Computed values

When Pt2Pb3Se3Te2 [R-3m] is calculated with PET-OMat-S (machine-learned potential), the elastic constant C44 is 37.36 GPa, the Poisson's ratio (Hill average) is 0.321, the longitudinal speed of sound in a polycrystal is 3.119 km/s, the transverse speed of sound in a polycrystal is 1.603 km/s and the elastic Debye temperature is 180.1 K.

We ran MACE-MPA-0 (machine-learned potential) on TiSiO4 [Cmmm] and found that its shear modulus (Hill average) is 153.7 GPa, its Young's modulus (Hill average) is 382.3 GPa, its Poisson's ratio (Hill average) is 0.244, its longitudinal speed of sound in a polycrystal is 10.41 km/s, its transverse speed of sound in a polycrystal is 6.061 km/s and its elastic Debye temperature is 953.4 K.

We ran DFT (PBEsol) on In₂Ga₂ZnCuO₈ [Pm] (+2% [010] uniaxial strain) and found that its density of states within about 0.4 eV of the Fermi level is 0.154 states/eV per atom, its spin polarisation near the Fermi level is -81.44 %, its largest spin moment on one atom is 0.609 μB, its energy relative to the unstrained cell is 1.262 meV/atom and its uniaxial stress, positive in tension is 2.013 GPa.

We ran MACE-MPA-0 (machine-learned potential) on Pd₂Au₂Sn [P3m1] and found that its bulk modulus is 104 GPa.

We ran WC on B6NP5 [Pmm2] (+3% biaxial strain in the (001) plane) and found that its mean electron effective mass is 0.44 m_e.

We ran HSE06+D3(BJ) on C12H12N2Te2 [P-1] (+2.4% uniaxial strain along [001]) and found that its calculated smallest direct gap is 2.125 eV and its hole mass (harmonic mean over directions) is 1.324 m_e.

We ran r2SCAN+D3(BJ) on Ca₅Au₄Mg [P4/mmm] (-2.4% [001] uniaxial strain) (remark: doubtful) and found that its density of states within about 0.2 eV of the Fermi level is 0.645 states/eV per atom.

We ran PET-OMat-S (machine-learned potential) on MgZn₄S₄Te [Imm2] and found that its volume is 22.5 Å³/atom.

We ran SevenNet-0 (machine-learned potential) on MgHf₂C [R3m] (remark: without LO-TO splitting) and found that its highest zone-center phonon frequency is 516 cm-1.

When Ta₂Cd [I4/mmm] is calculated with r2SCAN meta-GGA, the volume is 18.9 Å³/atom.

When beta-acetonitrile (C₂H₃N) (under an applied pressure of 6 GPa) is calculated with DFT-LDA, the calculated smallest direct gap is 6.008 eV.

We ran r2SCAN meta-GGA on Sr₂TiPbO₆ [R3̄] and found that its formation energy is -2.66 eV/atom.

We ran PBEsol+DMFT on TaMoN [P4/nmm] and found that its largest lasting moment of a d shell in the paramagnet is 0.046 μB, its largest instantaneous moment of a d shell is 1.709 μB and its mass enhancement of the quasiparticles is 1.052.

When Zr₃Bi₂As [Cmcm] (same cell size and shape as Zr₃Bi₂Sb) is calculated with DFT (PBEsol), the bulk modulus is 81 GPa.

We ran HSE06 hybrid DFT on Ca₃SiO [Imma] (-1% [010] uniaxial strain) and found that its calculated band gap is 0.53 eV. When unstrained Ca3SiO (Imma) is measured, the band gap is 0.87 eV (powder, diffuse reflectance).

We ran MACE-MPA-0 (machine-learned potential) on SnPb₂S₃ [P3̄m1] and found that its elastic constant C44 is 36.21 GPa, its Poisson's ratio (Hill average) is 0.298, its longitudinal speed of sound in a polycrystal is 3.542 km/s, its transverse speed of sound in a polycrystal is 1.898 km/s and its elastic Debye temperature is 211.7 K.

When Ga₇AlN₈ [Cm] is calculated with GFN1-xTB (tight binding), the volume is 12.9 Å³/atom.

We ran DFT (PBEsol) on Ce₄CuPt₃In₂ [Amm2] and found that its density of states within about 0.2 eV of the Fermi level is 1.976 states/eV per atom, its shear modulus (Hill average) is 37.92 GPa, its Young's modulus (Hill average) is 101.0 GPa, its Poisson's ratio (Hill average) is 0.332, its longitudinal speed of sound in a polycrystal is 3.730 km/s and its transverse speed of sound in a polycrystal is 1.870 km/s.

When Hf₂S₂SeTe [Cm] (Cm ordering, 50% unlike pairs) is calculated with r2SCAN+rVV10, the density is 6.794 g/cm³, the mean distance to the nearest neighbour is 2.609 Å, the lattice constant a is 12.60 Å, the lattice constant b is 7.279 Å, the lattice constant c is 7.950 Å and the β of the conventional cell is 122.7 °.

We ran r2SCAN meta-GGA on AgInTe₂ [Pna2₁] and found that its lattice constant a is 7.891 Å, its lattice constant b is 9.182 Å, its lattice constant c is 7.529 Å, its density is 5.819 g/cm³ and its mean distance to the nearest neighbour is 2.794 Å. In experiments on AgInTe2 (chalcopyrite, I-42d), the density is 6.12 g/cm³ (X-ray).

We ran HSE06+D3 on AgC₆F₅ [Cmcm] and found that its mean electron effective mass is 1.47 m_e.

We ran PET-OMAD-S (machine-learned potential) on AgSe [I4/m] (-2.4% [001] uniaxial strain) and found that its volume is 23.5 Å³/atom.

We ran r2SCAN meta-GGA on Na₂CuBi₃ZrS₈ [C2/m] and found that its hole mass (harmonic mean over directions) is 0.441 m_e.

We ran HSE06 hybrid DFT on WOs₂Ga [P4/mmm] and found that its calculated band gap is 0.00 eV.

We ran revTPSS on BaYPdNiO5 [P4mm] and found that its density of states within about 0.2 eV of the Fermi level is 0.282 states/eV per atom.

When Y₄CuZn [P4/mmm] is calculated with MACE-MPA-0 (machine-learned potential), the elastic constant C44 is 32.19 GPa, the Poisson's ratio (Hill average) is 0.281, the longitudinal speed of sound in a polycrystal is 4.083 km/s, the transverse speed of sound in a polycrystal is 2.253 km/s and the elastic Debye temperature is 252.6 K.

We ran PET-MAD-S 1.6+D3(BJ) (machine-learned potential) on FrK2AgAu2As2 [C2/m] and found that its volume is 28.9 Å³/atom.

We ran PBEsol+U on Mg₃HgS₃Se [Amm2] (same cell size and shape as Cd₃HgS₃Se) and found that its mean electron effective mass is 0.16 m_e.

When TiTcPtAl [F4̄3m] is calculated with MS2, the hole mass (harmonic mean over directions) is 0.190 m_e.

When NiTiO₃ [Pnma] is calculated with r2SCAN meta-GGA, the hole mass (harmonic mean over directions) is 1.843 m_e and the largest spin moment on one atom is 1.654 μB. Experiment gives NiTiO3 (R-3) an ordered moment of 2.25 μB (powder, for Ni, neutron diffraction).

We ran DFT (PBEsol) on AlSb₂GaN₄ [I4̄] and found that its volume is 14.2 Å³/atom.

We ran rev-vdW-DF2 on TiSnPtSe6 [Cm] and found that its hole mass (harmonic mean over directions) is 0.386 m_e.